We ran TM on Sn2Ag3Ni3 (space group P-6m2) and found that its density of states within about 0.2 eV of the Fermi level is 0.596 states/eV per atom.

When SnHf2Mg (space group P4/mmm) is calculated with DFT (PBEsol), the density of states within about 0.2 eV of the Fermi level is 0.789 states/eV per atom, the mean Fermi velocity is 4.301 10⁵ m/s, the shear modulus (Hill average) is 53.06 GPa, the Young's modulus (Hill average) is 135.0 GPa, the elastic constant C11 is 142.0 GPa and the elastic constant C12 is 82.75 GPa.

When PdCu2 (space group C2/m) (+1.2% uniaxial strain along [100]) is calculated with DFT (PBEsol), the density of states within about 0.2 eV of the Fermi level is 0.367 states/eV per atom, the energy relative to the unstrained cell is 0.635 meV/atom and the uniaxial stress, positive in tension is 1.297 GPa.

We ran hybrid DFT (HSE06) on TaNbZr2N4 (space group Pmm2) and found that its density of states within about 0.2 eV of the Fermi level is 0.300 states/eV per atom.

We ran revTPSS on In3AsS2 (space group Immm) and found that its density of states within about 0.2 eV of the Fermi level is 0.265 states/eV per atom.

When PbSn2Si (space group P3m1) is calculated with r2SCAN+SOC, the density of states within about 0.2 eV of the Fermi level is 0.165 states/eV per atom.

When AuKCs2F6 (space group Fm-3m) (lattice parameters set to Cs2KCuF6 values) is calculated with HSEsol (remark: doubtful: a missing or small moment may come from starting with too little spin, or none), the density of states within about 0.2 eV of the Fermi level is 0.960 states/eV per atom.

When VIr2Rh (space group P4/mmm) (-1% biaxial strain in the (110) plane) is calculated with DFT (r2SCAN), the density of states within about 0.2 eV of the Fermi level is 0.470 states/eV per atom, the mean Fermi velocity is 5.380 10⁵ m/s, the energy relative to the unstrained cell is 6.210 meV/atom and the mean in-plane stress, positive in tension is -7.423 GPa.

We ran hybrid DFT (HSE06) on L12 CuAu3 (+3.6% shear, axes [110] and [001]) (remark: doubtful: the k-mesh, or the interpolation on it, may be too coarse) and found that its density of states within about 0.2 eV of the Fermi level is 0.262 states/eV per atom and its mean Fermi velocity is 10.18 10⁵ m/s.

We ran DFT (r2SCAN) on WTaN2 (space group Pmc2_1) and found that its density of states within about 0.2 eV of the Fermi level is 0.562 states/eV per atom.

When CsNaMoCl6 (space group P312) (+2.4% biaxial strain in the (0001) plane, other dimensions held) is calculated with TASK (remark: doubtful: the run may have ended in a false, metastable or unconverged electronic or spin state), the density of states within about 0.2 eV of the Fermi level is 0.876 states/eV per atom, the spin polarisation near the Fermi level is 100 % and the largest spin moment on one atom is 1.924 μB.

When CaPtCu2 (space group R3m) (on the lattice of CaNiCu2) is calculated with SOGGA, the density of states within about 0.2 eV of the Fermi level is 0.388 states/eV per atom and the mean Fermi velocity is 5.901 10⁵ m/s.

When Ru7Rh (space group Fm-3m) is calculated with DFT (PBEsol), the density of states within about 0.2 eV of the Fermi level is 0.996 states/eV per atom.

When Zn3Zr2Si (space group Pmm2) is calculated with HSE12s, the density of states within about 0.2 eV of the Fermi level is 0.399 states/eV per atom.

When ordered Ti3In0.5Ga0.5 (space group P-6m2) is calculated with MS2, the density of states within about 0.2 eV of the Fermi level is 0.860 states/eV per atom.

When IrIn2 (space group C2/m) (+3% biaxial strain in the (001) plane) is calculated with hybrid DFT (HSE06), the density of states within about 0.2 eV of the Fermi level is 0.367 states/eV per atom and the mean in-plane stress, positive in tension is 3.611 GPa.

We ran hybrid DFT (HSE06) on NbRh2Zn (space group I4/mmm) and found that its density of states within about 0.2 eV of the Fermi level is 0.275 states/eV per atom, its mean Fermi velocity is 7.102 10⁵ m/s, its shear modulus (Hill average) is 90.34 GPa, its Young's modulus (Hill average) is 239.7 GPa, its elastic constant C11 is 296.7 GPa and its elastic constant C12 is 182.4 GPa.

When full-Heusler AlFeCo2 (under biaxial strain of -3% in the (001) plane, other dimensions fixed) is calculated with DFT (LDA), the density of states within about 0.2 eV of the Fermi level is 0.637 states/eV per atom, the mean Fermi velocity is 3.125 10⁵ m/s, the spin polarisation near the Fermi level is -32.03 %, the largest spin moment on one atom is 2.464 μB, the energy relative to the unstrained cell is 32.63 meV/atom and the mean in-plane stress, positive in tension is -17.20 GPa. Measurements on CoFe0.5Al0.5 (Pm-3m) find an ordered moment of 2.68 μB (film, 10 nm, for Fe, 300 K, XMCD sum rules).

When GaRhRuZr (space group F-43m) (+3.38% shear, axes [110] and [001]) is calculated with DFT (PBEsol), the density of states within about 0.2 eV of the Fermi level is 0.099 states/eV per atom, the energy relative to the unstrained cell is 5.155 meV/atom and the shear stress is 3.250 GPa.

We ran hybrid DFT (HSE06) on L12 PdPt3 and found that its density of states within about 0.2 eV of the Fermi level is 1.133 states/eV per atom.

When Pb3Sn2Si3 (space group Cmm2) (-0.5% (001) biaxial strain) is calculated with r2SCAN+rVV10, the density of states within about 0.2 eV of the Fermi level is 0.129 states/eV per atom.

We ran DFT (PBEsol) on ZnAgZr (space group P-6m2) (remark: doubtful) and found that its density of states within about 0.2 eV of the Fermi level is 0.591 states/eV per atom.

We ran OFR2 on Pt5Mo (space group P-62m) and found that its density of states within about 0.2 eV of the Fermi level is 1.180 states/eV per atom.

We ran vdW-DF3-opt2 on TiHfSe2Te2 (space group P3m1) (lattice parameters set to HfZrSe2Te2 values) and found that its density of states within about 0.2 eV of the Fermi level is 0.338 states/eV per atom.

We ran DFT (PBEsol) on SrMo2Si2C (space group P4/mmm) (+2.4% shear strain between [100] and [001]) and found that its density of states within about 0.2 eV of the Fermi level is 0.474 states/eV per atom, its energy relative to the unstrained cell is 2.584 meV/atom and its shear stress is 2.135 GPa.

When Ge3C (space group P3m1) is calculated with DFT (PBEsol), the density of states within about 0.2 eV of the Fermi level is 0.205 states/eV per atom, the mean Fermi velocity is 4.727 10⁵ m/s, the shear modulus (Hill average) is 49.27 GPa, the Young's modulus (Hill average) is 125.8 GPa, the elastic constant C11 is 142.4 GPa and the elastic constant C12 is 61.81 GPa.

When Pb2Ge3C (space group Imm2) is calculated with AM05, the density of states within about 0.2 eV of the Fermi level is 0.369 states/eV per atom.

When Mo2SeTe3 (space group Pm) (-3% uniaxial strain along [100]) is calculated with r2SCAN+D3(BJ), the density of states within about 0.2 eV of the Fermi level is 0.173 states/eV per atom, the energy relative to the unstrained cell is 9.274 meV/atom and the uniaxial stress, positive in tension is -4.026 GPa.

We ran MS1 on ordered Sn0.3Si0.7 (space group I-4m2) (-1.5% (001) biaxial strain) and found that its density of states within about 0.2 eV of the Fermi level is 0.102 states/eV per atom, its energy relative to the unstrained cell is 5.406 meV/atom and its mean in-plane stress, positive in tension is -2.266 GPa.

We ran SOGGA on AlB2-type zirconium diboride (+6.75% shear, axes [11-20] and [1-100]) and found that its density of states within about 0.2 eV of the Fermi level is 0.099 states/eV per atom, its energy relative to the unstrained cell is 38.98 meV/atom and its shear stress is 18.21 GPa.

When Al2ScB6 (space group P6/mmm) is calculated with DFT (LDA), the density of states within about 0.2 eV of the Fermi level is 0.184 states/eV per atom.

We ran DFT (PBEsol) on Zr4C3O (space group Cmmm) (lattice parameters set to Ti4C3O values) and found that its density of states within about 0.2 eV of the Fermi level is 0.209 states/eV per atom.